Q: What does GGA-PBEsol give for rhombohedral ReRbCl$_{6}$ (space group #148) (with the lattice vectors of CsReCl$_{6}$)?
A: The density of states within about 0.2 eV of the Fermi level is 0.598 states/eV per atom, the spin polarisation near the Fermi level is 99.99 % and the largest spin moment on one atom is 1.255 μB.

Q: What does r²SCAN+SOC give for BaMgCuAs2 (space group I-4m2)?
A: The density of states within about 0.2 eV of the Fermi level is 0.484 states/eV per atom.

Task: estimate the DFT-LDA result for rock-salt aluminum arsenide.
Answer: density of states within about 0.2 eV of the Fermi level 0.412 states/eV per atom and mean Fermi velocity 7.505 10⁵ m/s

Q: What does MS0 give for tetragonal Al$_{4}$Cu$_{5}$Ta (space group #123) (with the lattice vectors of TaRu$_{5}$Al$_{4}$)?
A: The density of states within about 0.2 eV of the Fermi level is 0.256 states/eV per atom.

Q: What does GGA-PBEsol give for tetragonal Cu$_{2}$RhW (space group #123)?
A: The density of states within about 0.2 eV of the Fermi level is 1.083 states/eV per atom, the mean Fermi velocity is 3.038 10⁵ m/s, the shear modulus (Hill average) is 50.66 GPa, the Young's modulus (Hill average) is 141.8 GPa, the elastic constant C11 is 323.7 GPa and the elastic constant C12 is 223.2 GPa.

Q: What does optPBE-vdW give for tetragonal Ni$_{2}$ZrP$_{2}$ (space group #139)?
A: The density of states within about 0.2 eV of the Fermi level is 0.445 states/eV per atom.

Q: What does GGA-PBEsol give for orthorhombic VK$_{2}$I$_{3}$F (space group #71)?
A: The density of states within about 0.2 eV of the Fermi level is 0.383 states/eV per atom, the spin polarisation near the Fermi level is 100 % and the largest spin moment on one atom is 2.292 μB.

Task: estimate the HISS result for tetragonal Pt$_{2}$Sc (space group #139).
Answer: density of states within about 0.2 eV of the Fermi level 0.471 states/eV per atom and mean Fermi velocity 4.856 10⁵ m/s

Task: estimate the r²SCAN result for trigonal Ni$_{2}$IrRu$_{3}$ (space group #156) (remark: doubtful: the cells may be in different spin or electronic states, so their differences needn't come from the stated change).
Answer: density of states within about 0.2 eV of the Fermi level 1.176 states/eV per atom

Q: What does revTPSS give for hexagonal Al$_{6}$ZrY$_{2}$ (space group #191) (with the lattice vectors of Sc$_{2}$ZrAl$_{6}$)?
A: The density of states within about 0.2 eV of the Fermi level is 0.306 states/eV per atom.

Q: What does TM give for NbHf2SiC4 (space group P3m1)?
A: The density of states within about 0.2 eV of the Fermi level is 0.428 states/eV per atom.

In the lab, unstrained Ag (Fm-3m) shows a plasma energy of 9.17 eV (Drude fit to measured dielectric function), a plasma energy of 9.02 eV (Drude fit to optical data) and a plasma energy of 9.01 eV (Drude fit by eye to infrared optical constants).
Task: estimate the AM05 result for Ag (space group Fm-3m) (+1.6% uniaxial strain along [111], other dimensions held).
Answer: density of states within about 0.2 eV of the Fermi level 0.264 states/eV per atom, mean Fermi velocity 14.14 10⁵ m/s, Drude plasma energy (mean over directions) 9.140 eV, Drude plasma energy (in the basal plane) 9.158 eV, Drude plasma energy (along c) 9.104 eV and resistivity times mean free path, ρλ (mean over directions) 8.457 10⁻¹⁶ Ω m²

Task: estimate the mBEEF result for YHf2N3 (space group P-3m1) (-1% uniaxial strain along [0001]).
Answer: density of states within about 0.2 eV of the Fermi level 0.237 states/eV per atom, energy relative to the unstrained cell 1.508 meV/atom and uniaxial stress, positive in tension -3.844 GPa

Q: What does r²SCAN+SOC give for tetragonal Hf$_{2}$Ge (space group #140) (+1.5% strain applied along the [100] axis) (remark: doubtful)?
A: The density of states within about 0.2 eV of the Fermi level is 0.317 states/eV per atom.

Task: estimate the r²SCAN result for trigonal SnGeSi (space group #156) (under biaxial strain of +1% in the (0001) plane).
Answer: density of states within about 0.2 eV of the Fermi level 0.029 states/eV per atom, energy relative to the unstrained cell 2.358 meV/atom and mean in-plane stress, positive in tension 1.433 GPa

Task: estimate the LAK result for tetragonal CuMnN (space group #129) (under 12 GPa pressure).
Answer: density of states within about 0.2 eV of the Fermi level 0.336 states/eV per atom, spin polarisation near the Fermi level 23.28 % and largest spin moment on one atom 3.368 μB

Task: estimate the HSEsol result for rhombohedral YTi$_{2}$S (space group #160) (with the lattice vectors of Ti$_{2}$InS).
Answer: density of states within about 0.2 eV of the Fermi level 0.580 states/eV per atom and mean Fermi velocity 3.469 10⁵ m/s

Q: What does r²SCAN give for trigonal AlGa$_{2}$P$_{2}$As (space group #164)?
A: The density of states within about 0.2 eV of the Fermi level is 0.390 states/eV per atom, the Drude plasma energy (mean over directions) is 5.983 eV, the Drude plasma energy (in the basal plane) is 6.039 eV, the Drude plasma energy (along c) is 5.871 eV, the resistivity times mean free path, ρλ (mean over directions) is 12.02 10⁻¹⁶ Ω m² and the resistivity times mean free path, ρλ (in the basal plane) is 11.78 10⁻¹⁶ Ω m².

Q: What does r²SCAN+SOC give for Y4InAl (space group P-6m2)?
A: The density of states within about 0.2 eV of the Fermi level is 1.232 states/eV per atom.

Q: What does r²SCAN+SOC give for tetragonal AgCu$_{2}$Nb (space group #123)?
A: The density of states within about 0.2 eV of the Fermi level is 0.594 states/eV per atom and the mean Fermi velocity is 4.776 10⁵ m/s.

Task: estimate the optB88-vdW result for tetragonal Ga$_{3}$PdIr$_{2}$ (space group #123) (shear strain of +1.5% between the [100] and [001] directions).
Answer: density of states within about 0.2 eV of the Fermi level 0.273 states/eV per atom, energy relative to the unstrained cell 0.273 meV/atom and shear stress 0.439 GPa

Q: What does HSE give for cubic Al$_{2}$La$_{6}$O (space group #225) (under uniaxial strain of +1.5% in the [110] direction, other dimensions fixed)?
A: The density of states within about 0.2 eV of the Fermi level is 0.708 states/eV per atom, the energy relative to the unstrained cell is 1.532 meV/atom and the uniaxial stress, positive in tension is 1.174 GPa.

Q: What does HSEsol give for tetragonal CdAgCa$_{2}$ (space group #123) (with the lattice vectors of Ca$_{2}$AgIn)?
A: The density of states within about 0.2 eV of the Fermi level is 0.658 states/eV per atom and the mean Fermi velocity is 6.181 10⁵ m/s.

Q: What does optB86b-vdW give for CuZr2 (space group C2/m) (at 7.5 GPa)?
A: The density of states within about 0.2 eV of the Fermi level is 0.972 states/eV per atom.